First-principles data

At the rev-vdW-DF2 level, AlCuSe2 (space group No. 156) shows a lowest zone-centre optic mode frequency (negative when imaginary) of 41.18 cm-1. At the GGA-PBEsol level, Hg3Zn2Se5 (space group Imm2) shows a mean atomic volume of 26.0 Å3/atom. At the MS0 level, AuV2 (space group No. 12) (ε_[001] = -2.4%, uniaxial) shows a mean atomic volume of 14.3 Å3/atom. At the GGA-PBEsol level, Ge4SSeTe2 (space group No. 166) shows an elastic tensor component C44 of 67.93 GPa, a Hill-averaged Poisson ratio of 0.201, an aggregate compressional wave velocity V_P of 4.547 km s⁻¹, an aggregate shear-wave velocity V_S of 2.783 km s⁻¹ and an elastic-constant Debye temperature T_D of 322.2 K. According to PET-OMAD-S (machine-learned potential), chalcopyrite GaCuTe2 has an elastic tensor component C44 of 30.80 GPa, a largest normal-mode wavenumber at the simulation cell's Brillouin-zone center of 201.5 cm-1, a Hill-averaged Poisson ratio of 0.315, an aggregate compressional wave velocity V_P of 3.724 km s⁻¹, an aggregate shear-wave velocity V_S of 1.935 km s⁻¹ and an elastic-constant Debye temperature T_D of 215.1 K. Experimentally, it has a longitudinal speed of sound of 3.985 km/s (polycrystal, ultrasonic pulse-echo), a transverse speed of sound of 2.115 km/s (polycrystal, ultrasonic pulse-echo) and a Debye temperature of 226.2 K (low-temperature limit, T to 0 K). At the r²SCAN level, HfRb2F4Cl2 (space group No. 12) (remark: without LO-TO splitting) shows a maximum zone-center phonon frequency (no LO-TO splitting) of 570 cm-1. According to PET-OMat-S (machine-learned potential), Cu3Mg2Ca (space group No. 123) has a lowest zone-centre optic mode frequency (negative when imaginary) of 87.20 cm-1. At the r²SCAN level, GaIn2P3 (space group No. 119) (remark: without LO-TO splitting) shows a maximum zone-center phonon frequency (no LO-TO splitting) of 349 cm-1. At the r²SCAN level, VGaO4 (space group No. 63) shows a D_calc of 4.462 g/cm³, an avg. NN distance r_NN of 1.747 Å, a unit-cell parameter a of 5.577 Å, a b-axis length of 8.193 Å, a cell parameter along the c axis of 6.017 Å and an average Ga-site bond length (6 nearest neighbors) of 1.984 Å. According to LDA, In2NP (space group R3m) has a density of states within about 0.2 eV of the Fermi energy of 0.088 states/eV per atom. At the HSE level, Pt2CoCr (space group No. 123) (remark: doubtful: the cell isn't fully relaxed) shows a density of states within about 0.2 eV of the Fermi energy of 0.466 states/eV per atom, a spin polarisation near the Fermi level of 21.68 % and a largest local spin magnetic moment μ_spin of 3.484 μB. According to HSE, Mn2Ge (space group No. 194) (remark: doubtful) has a mean atomic volume of 16.6 Å3/atom. According to PET-MAD-S 1.6 (machine-learned potential), Al4Ga2P3As3 (space group No. 156) has a ΔE_f of -0.59 eV/atom. At the LDA level, CV2 (space group No. 164) (+2.4% axial strain along [11-20] at fixed cross-section) shows a lowest zone-centre optic mode frequency (negative when imaginary) of 212.1 cm-1. According to GGA-PBEsol, ZnPdLaCa (space group No. 216) has a resistivity ρ at 300 K of 30.9 μΩ-cm. According to GGA-PBEsol, BiCo4In4Sb3 (space group No. 215) has a lowest zone-centre optic mode frequency (negative when imaginary) of 60.39 cm-1. At the OFR2 level, RhMo2C (space group No. 194) shows a density of states within about 0.2 eV of the Fermi energy of 0.740 states/eV per atom. According to SevenNet-l3i5 (machine-learned potential), Na3RbCs2As2 (space group No. 166) (remark: doubtful: the cell and its end members may not have kept one structure) has an excess enthalpy over a mechanical mixture of R-3m Cs3Na3As2 and R-3m Rb3Na3As2 of 12.74 meV atom⁻¹. At the r²SCAN level, CoCaLiH6 (space group No. 216) (+2% equibiaxial strain in (110)) shows a total energy per atom referenced to zero strain of 1.895 meV atom⁻¹ and a mean biaxial stress (tension positive) of 1.693 GPa. According to HISS+SOC, GaAl3AsBi3 (space group No. 156) (remark: doubtful) has a theoretical band gap of 0.38 eV. At the HSE level, HgBaRbSb (space group No. 216) (lattice fixed to that of KBaHgSb) shows a theoretical minimum direct band gap of 1.606 eV. According to MS2, RhIrMo2 (space group No. 123) has a mean atomic volume of 14.5 Å3/atom. At the r²SCAN level, PbCsI3 (space group No. 140) shows a theoretical minimum direct band gap of 1.839 eV. According to r2SCAN+D3(BJ), BeZn3O4 (space group P-4m2) has a ΔE_f of -1.89 eV/atom.